Calculated properties

| Formula | Symmetry | System | Functional | Remark | Result | expt. |
|---|---|---|---|---|---|---|
| Zn<sub>3</sub>MgO<sub>4</sub> | Cmmm | uniaxially strained by -3.6% along [100] | HSE06 | - | calculated band-gap energy 3.15 eV | Zn3MgO4 (alloy, P63mc): band gap 3.83 eV (film, optical absorption) |
| AlIn<sub>5</sub>As<sub>6</sub> | P3m1 | - | PBEsol | - | cell volume per atom 27.3 Å³ per atom | - |
| Ta2Sn2S7Se | P3m1 | +1.5% uniaxial strain along [11-20], other dimensions held | r²SCAN+SOC | - | DOS within ~0.4 eV of E<sub>F</sub> 0.315 states/eV per atom | - |
| W<sub>3</sub>CrSb<sub>8</sub> | P422 | - | HSE06 | not the ground state | DOS within ~0.4 eV of E<sub>F</sub> 0.354 states/eV per atom; spin polarization near the Fermi level 7.30 %; maximum site-projected spin moment 4.113 Bohr magnetons | - |
| SnTi<sub>4</sub>GeAs<sub>2</sub>Te<sub>4</sub> | I-42m | - | PBEsol+DMFT | - | maximum PM-phase persistent d-shell moment 0.172 Bohr magnetons; maximum short-time (τ = 0) d-shell moment 1.628 Bohr magnetons; m*/m<sub>band</sub> 1.181 | - |
| Sn<sub>2</sub>Ba | P-3m1 | - | GAM | without LO-TO splitting | top zone-centre optical mode 134 cm^-1 | - |
| NaCs<sub>2</sub>SbSe<sub>4</sub> | I-42m | - | vdW-DF3-opt1 | - | formation energy per atom -0.85 eV per atom | - |
| rock-salt zinc selenide | - | - | PBEsol | - | DOS within ~0.2 eV of E<sub>F</sub> 0.346 states/eV per atom; average Fermi velocity 5.024 10⁵ m/s; modulus of rigidity (Hill average) 38.27 GPa; Young's modulus (Voigt–Reuss–Hill average) 99.66 GPa; energy difference ΔE with respect to the wurtzite phase 252.2 meV atom⁻¹; Poisson's ratio ν<sub>H</sub> in the Hill approximation 0.302 | ZnSe (F-43m): shear modulus 29 GPa (polycrystal, 298 K), Young's modulus 75.4 GPa (polycrystal, ultrasonic pulse-echo overlap); ZnSe (sphalerite, F-43m): Poisson's ratio 0.28 (CVD material) |
| Zn<sub>2</sub>CdSTe<sub>2</sub> | C222 | - | LDA | doubtful: it includes the strain energy of another functional's geometry | formation energy per atom -0.33 eV per atom | - |
| In<sub>2</sub>CdSiN<sub>4</sub> | I-42m | pressure: 5 GPa | HSE06 | without LO-TO splitting | top zone-centre optical mode 827 cm^-1 | - |
| W<sub>2</sub>NbTa<sub>3</sub> | P4/mmm | - | HSE06 | - | lowest zone-center optical phonon frequency (negative if imaginary) 53.71 cm^-1 | - |
| NbTaSi<sub>3</sub>C<sub>5</sub> | P3m1 | pressure: 1.5 GPa | PBEsol | - | phonon-induced electrical resistivity parallel to the basal plane at 300 K 106.5 uOhm cm; c-axis ρ<sub>e</sub>-ph at 300 K 414.7 uOhm cm; electron-phonon coupling strength λ 0.949; electronic mean free path at T = 300 K 1.942 nm | - |
| tin sesquiselenide | C2/m | - | rVV10 | - | cell volume per atom 27.2 Å³ per atom | - |
| Al<sub>2</sub>SrC<sub>2</sub> | P-3m1 | - | PBEsol | doubtful | c-axis phonon thermal conductivity κ<sub>ph</sub> at T = 300 K 13.51 W/(m K) | - |
| SrBi2ZrO6 | R3 | - | PBEsol | - | formation energy per atom -2.24 eV per atom | - |
| Sc2YAlN4 | P3m1 | - | HSE06 | - | lowest zone-center optical phonon frequency (negative if imaginary) 133.9 cm^-1 | - |
| ZnHg<sub>2</sub>SSe<sub>2</sub> | P3m1 | - | r2SCAN | - | density 6.986 g/cm³; average nearest-neighbor distance ⟨d<sub>NN</sub>⟩ 2.521 Å; unit cell dimension a 4.159 Å; unit-cell edge length c 20.84 Å; Hg-site bond length averaged over the 4 nearest neighbours 2.623 Å | - |
| Al<sub>2</sub>ZrSi | Cmcm | - | r2SCAN | - | formation energy per atom -0.45 eV per atom | - |
| cubic tantalum carbide | - | - | HSE03+SOC | - | calculated band-gap energy 0.00 eV | - |
| WTaSe<sub>3</sub>Te | P3m1 | - | rVV10 | - | DOS within ~0.2 eV of E<sub>F</sub> 0.565 states/eV per atom | - |
| CuK<sub>4</sub>RbSb<sub>2</sub> | R-3m | - | vdW-DF3-opt1 | - | electron band mass 0.19 m_e | - |
| Pb<sub>3</sub>SrSe<sub>4</sub> | Cmmm | - | HSE06 | - | formation energy per atom -1.01 eV per atom | - |
| ReMnSrBa<sub>2</sub>O<sub>8</sub> | R3m | - | HISS | doubtful | calculated band-gap energy 1.44 eV | - |
| GaPdZrLi | F-43m | - | PBEsol | - | formation energy per atom -0.66 eV per atom | - |
| Al<sub>2</sub>PtRu | P4/mmm | - | LAK | - | formation energy per atom -1.03 eV per atom | - |
| MoHf<sub>3</sub> | Immm | - | r2SCAN | without LO-TO splitting | top zone-centre optical mode 200 cm^-1 | - |
| ZnHgMg<sub>2</sub>S<sub>4</sub> | P3m1 | pressure: 4 GPa | HSE06 | - | cell volume per atom 21.5 Å³ per atom | - |
| In<sub>2</sub>SbAs | P-4m2 | - | PBEsol | - | formation energy per atom -0.11 eV per atom | - |
| In<sub>2</sub>NiAgAu<sub>2</sub> | C2 | (010)-plane biaxial strain: +2% | PBEsol+DMFT | - | maximum PM-phase persistent d-shell moment 0.140 Bohr magnetons; maximum short-time (τ = 0) d-shell moment 0.987 Bohr magnetons; m*/m<sub>band</sub> 1.336 | - |
| trititanium aluminide | Fmmm | - | EAM (force field) | - | cell volume per atom 17.8 Å³ per atom | Ti3Al (P63/mmc): volume 16.72 Å³/atom (300 K, diffraction) |
| SiSSe | Cc | - | HSE06 | - | calculated band-gap energy 3.78 eV | - |
| Cd<sub>3</sub>MgS<sub>2</sub>Se<sub>2</sub> | R3m | - | HISS | - | cell volume per atom 20.8 Å³ per atom | - |